orthorhombic C₂N₂Se (space group Cmce, orthorhombic), under 8 GPa pressure / r2SCAN+rVV10 / computed Eg (direct): 2.931 eV
hexagonal PuGaSn (space group P6/mmm, hexagonal) / v2-sregTM / near-Fermi-level density of states (DOS, window half-width ≈ 0.2 eV): 1.303 states/eV per atom / spin polarization P close to the Fermi level: 62.89 % / max. atomic spin moment ms: 5.327 μB
orthorhombic MnNi₅Cu₆ (space group Immm, orthorhombic), under 6 GPa pressure / SOGGA11 / near-Fermi-level density of states (DOS, window half-width ≈ 0.4 eV): 1.048 states/eV per atom / spin polarization P close to the Fermi level: -10.73 % / max. atomic spin moment ms: 3.240 μB
tetragonal Mn₂IrCo₂PdGa₂ (space group P4̄m2, tetragonal) / DFT (PBEsol) / V/N: 13 Å³ per atom
Ba2BiTaO6 (space group C2/m) / HSE06@PBE / computed band gap Eg: 3.5 eV [experiment: Ba2BiTaO6 (R-3): band gap = 3.2 eV (film, 40 nm, optical absorption)]
tetragonal RhAg₃Pd₂ (space group P4/mmm, tetragonal) / DFT (LDA) / near-Fermi-level density of states (DOS, window half-width ≈ 0.2 eV): 0.922 states/eV per atom / spin polarization P close to the Fermi level: -23.82 % / max. atomic spin moment ms: 0.539 μB
monoclinic ordered Ba₀.₂₅Ca₀.₇₅O₃ (space group C2, monoclinic) / SevenNet-l3i5 (machine-learned potential) / incompressibility: 62 GPa
cubic Ir₇Ge (space group Fm3̄m, cubic) / DFT (PBEsol) / formation energy per atom: 0.0 eV/atom